Rh (Fm-3m), at 12 GPa by r²SCAN => density of electronic states g(E) within roughly 0.2 eV on either side of the Fermi level 1.129 states/eV per atom, mean carrier speed at the Fermi energy 6.887 10⁵ m/s
Ag1 Ta1 W3 (Cm, monoclinic), P = 7.5 GPa by r²SCAN => density of electronic states g(E) within roughly 0.2 eV on either side of the Fermi level 0.596 states/eV per atom
C3 Nb2 Ta1 (P-3m1, trigonal), +1.6% (0001) biaxial strain by DFT-LDA => density of electronic states g(E) within roughly 0.2 eV on either side of the Fermi level 0.355 states/eV per atom
Cr1 Fe2 Pt1 Ti4 (R3m, rhombohedral) by r²SCAN (remark: doubtful) => density of electronic states g(E) within roughly 0.2 eV on either side of the Fermi level 0.207 states/eV per atom
Mn1 Rb1 Te2 (I-4m2, tetragonal), +3% (001) biaxial strain by DFT-LDA => density of electronic states g(E) within roughly 0.2 eV on either side of the Fermi level 0.408 states/eV per atom, mean carrier speed at the Fermi energy 3.818 10⁵ m/s, near-EF spin polarization 90.93 %, largest local magnetic moment (spin contribution) 3.909 Bohr magnetons, mean in-plane normal stress in the tension-positive convention 0.514 GPa
LiIrGa2 (Fm-3m) by r²SCAN => density of electronic states g(E) within roughly 0.2 eV on either side of the Fermi level 0.355 states/eV per atom, mean carrier speed at the Fermi energy 8.715 10⁵ m/s
Fe1 Ru1 V2 (P4/mmm, tetragonal), +0.8% (100) biaxial strain by GGA-PBEsol => density of electronic states g(E) within roughly 0.2 eV on either side of the Fermi level 1.220 states/eV per atom, near-EF spin polarization 44.54 %, largest local magnetic moment (spin contribution) 1.305 Bohr magnetons, elastic strain energy 1.418 meV atom⁻¹, mean in-plane normal stress in the tension-positive convention 2.687 GPa
face-centered cubic Ru by GGA-PBEsol => density of electronic states g(E) within roughly 0.2 eV on either side of the Fermi level 1.045 states/eV per atom, mean carrier speed at the Fermi energy 6.956 10⁵ m/s, GH 208.4 GPa, modulus of elasticity (Hill average) 520.3 GPa, C11 527.6 GPa, C44 275.9 GPa [experiment: Ru (P63/mmc): Young's modulus = 414 GPa (static); Ru (hcp, P63/mmc): shear modulus = 170 GPa (298 K, annealed)]
FeB-type TiSi, uniaxial [010] strain of -3.6% by WC => density of electronic states g(E) within roughly 0.2 eV on either side of the Fermi level 0.358 states/eV per atom
Cl2 Cu1 F2 In1 (P4mm, tetragonal) by PBE+D3(BJ) => density of electronic states g(E) within roughly 0.2 eV on either side of the Fermi level 0.227 states/eV per atom
RuO2 (P42/mnm) by GGA-PBEsol => density of electronic states g(E) within roughly 0.2 eV on either side of the Fermi level 0.570 states/eV per atom, orientationally averaged unscreened plasma frequency 3.637 eV, intraband plasma frequency ωp (E ∥ ab) 3.632 eV, intraband plasma frequency ωp (E ∥ c) 3.647 eV, orientation-averaged ρλ product 11.71 10⁻¹⁶ Ω m², in-plane ρ0 × λ (⊥ c) 12.03 10⁻¹⁶ Ω m² [experiment: plasma energy = 5.22 eV (Drude term of Drude-Lorentz fit, bulk), plasma energy = 3.16 eV (in the basal plane, reflectivity)]
L12 LaTl3 (Pm-3m, cubic) by LDA+SOC => density of electronic states g(E) within roughly 0.2 eV on either side of the Fermi level 0.577 states/eV per atom, mean carrier speed at the Fermi energy 4.977 10⁵ m/s
In2Ga2As3F3 (R3) by r²SCAN => density of electronic states g(E) within roughly 0.2 eV on either side of the Fermi level 0.183 states/eV per atom
Cu1 In1 O3 (R3m, rhombohedral) by GGA-PBEsol => density of electronic states g(E) within roughly 0.2 eV on either side of the Fermi level 0.384 states/eV per atom
orthorhombic CrAs by SCAN => density of electronic states g(E) within roughly 0.2 eV on either side of the Fermi level 0.503 states/eV per atom, near-EF spin polarization 59.25 %, largest local magnetic moment (spin contribution) 3.180 Bohr magnetons [experiment: ordered moment = 1.7 μB (MnP type, for Cr)]
Si2CGe (R3m), +1% biaxial strain in the (0001) plane by DFT-LDA => density of electronic states g(E) within roughly 0.2 eV on either side of the Fermi level 0.196 states/eV per atom
TaWS4 (P-6m2), +1.6% uniaxial strain along [11-20] by PBE+D3(BJ) => density of electronic states g(E) within roughly 0.2 eV on either side of the Fermi level 0.389 states/eV per atom, elastic strain energy 2.736 meV atom⁻¹, uniaxial stress (tension positive) 3.136 GPa
RuCo3Si4 (R3), +4.5% biaxial strain in the (10-10) plane, other dimensions held by GGA-PBEsol => density of electronic states g(E) within roughly 0.2 eV on either side of the Fermi level 0.564 states/eV per atom, near-EF spin polarization -45.08 %, largest local magnetic moment (spin contribution) 0.322 Bohr magnetons, mean in-plane normal stress in the tension-positive convention 18.85 GPa
CuWS3Se (P3m1), at 3 GPa by rev-vdW-DF2 => density of electronic states g(E) within roughly 0.2 eV on either side of the Fermi level 0.622 states/eV per atom
Al2 Si2 Y1 (P-3m1, trigonal) by r²SCAN+rVV10 => density of electronic states g(E) within roughly 0.2 eV on either side of the Fermi level 0.300 states/eV per atom
Re2Zn (I4/mmm) by RPBE => density of electronic states g(E) within roughly 0.2 eV on either side of the Fermi level 0.377 states/eV per atom, mean carrier speed at the Fermi energy 5.208 10⁵ m/s
CoNiGeSi (Pmn21) by revTPSS => density of electronic states g(E) within roughly 0.2 eV on either side of the Fermi level 0.318 states/eV per atom
As1 Cs2 I6 Li1 (P4/mmm, tetragonal) by GGA-PBE => density of electronic states g(E) within roughly 0.2 eV on either side of the Fermi level 0.365 states/eV per atom
Mo1 Re1 S2 Se2 (P-6m2, hexagonal), uniaxial [1-100] strain of +0.5% by optB88-vdW => density of electronic states g(E) within roughly 0.2 eV on either side of the Fermi level 0.403 states/eV per atom
Fe1 La2 O6 Ti1 (Fm-3m, cubic) by GGA-PBEsol => density of electronic states g(E) within roughly 0.2 eV on either side of the Fermi level 0.254 states/eV per atom, near-EF spin polarization -98.80 %, largest local magnetic moment (spin contribution) 3.386 Bohr magnetons
Co3 Fe4 Pt1 (P4/mmm, tetragonal), +1% (100) biaxial strain by GGA-PBE => density of electronic states g(E) within roughly 0.2 eV on either side of the Fermi level 0.980 states/eV per atom, near-EF spin polarization -69.06 %, largest local magnetic moment (spin contribution) 2.829 Bohr magnetons, elastic strain energy 0.885 meV atom⁻¹, mean in-plane normal stress in the tension-positive convention 1.352 GPa
Co2 Ni1 (Cm, monoclinic), uniaxial [001] strain of +3% by GGA-PBEsol => density of electronic states g(E) within roughly 0.2 eV on either side of the Fermi level 0.961 states/eV per atom, near-EF spin polarization -68.79 %, largest local magnetic moment (spin contribution) 1.635 Bohr magnetons, elastic strain energy 7.465 meV atom⁻¹, uniaxial stress (tension positive) 7.754 GPa
Ba1 Bi1 Ni1 O6 Sr1 (F-43m, cubic) by GGA-PBE (remark: doubtful) => density of electronic states g(E) within roughly 0.2 eV on either side of the Fermi level 0.240 states/eV per atom
Hf1 Nb1 O6 Sr2 (P4/mmm, tetragonal) by GGA-PBEsol => density of electronic states g(E) within roughly 0.2 eV on either side of the Fermi level 0.228 states/eV per atom
MnP-type FeP (Pnma, orthorhombic), (001) plane strained biaxially by +4.5%, remaining dimensions unchanged by GGA-PBEsol (remark: doubtful) => density of electronic states g(E) within roughly 0.2 eV on either side of the Fermi level 0.295 states/eV per atom
AgBiPCl (Pm), at 1.5 GPa by GGA-PBE => density of electronic states g(E) within roughly 0.2 eV on either side of the Fermi level 0.204 states/eV per atom
Si5CGe4 (R3m), +1% uniaxial strain along [0001] by GFN1-xTB (tight binding) => density of electronic states g(E) within roughly 0.2 eV on either side of the Fermi level 0.068 states/eV per atom, elastic strain energy 0.965 meV atom⁻¹, uniaxial stress (tension positive) 1.462 GPa